| formula | symmetry | system | functional | remark | top zone-centre optical mode [1/cm] | experiment |
|---|---|---|---|---|---|---|
| wurtzite indium nitride | - | - | PBEsol | without LO-TO splitting | 560 | InN (F-43m): highest zone-centre phonon 457 cm⁻¹ (film, Raman scattering) |
| BaLaAuSi3 | Amm2, #38 | - | PET-MAD-S 1.6 (machine-learned potential) | without LO-TO splitting | 436 | - |
| rutile vanadium dioxide | - | - | r²SCAN | without LO-TO splitting | 646 | VO2 (low-temperature phase, P21/c): highest zone-centre phonon 710 cm⁻¹ (infrared-active, E perpendicular to a_m, infrared spectroscopy) |
| Na2MgCd | P63/mmc, #194 | +3% uniaxial strain along [1-100] | PBE | without LO-TO splitting | 190 | - |
| CsPbSnI5 | Fmmm, #69 | - | MACE-MPA-0 (machine-learned potential) | without LO-TO splitting | 132 | - |
| Sn3STe2 | P-3m1, #164 | +1% uniaxial strain along [0001] | PBEsol | without LO-TO splitting | 178 | - |
| In3GaTeSe3 | P3m1, #156 | at 2 GPa | PET-OMat-S+D3(BJ) (machine-learned potential) | without LO-TO splitting | 257 | - |
| FeCo2Ni | P-6m2, #187 | - | PET-OMat-S (machine-learned potential) | without LO-TO splitting | 274 | - |